Calculated properties

With r2SCAN meta-GGA, we obtain for Cu₈GeS₆ in No. 31 a volume of 15.8 Å³/atom. In the lab, it shows a volume of 16.14 Å³/atom (diffraction).